Computed values

Task: estimate the PBE+D3(BJ) result for ZrSe2 (P42/nmc).
Answer: cell volume per atom 23 A^3/atom

In the lab, In2O3 (R-3c) shows a volume of 12.61 Å³/atom (diffraction).
Q: What does PET-MAD-S 1.6 (machine-learned potential) give for corundum-type In2O3 (R-3c)?
A: The cell volume per atom is 13 A^3/atom.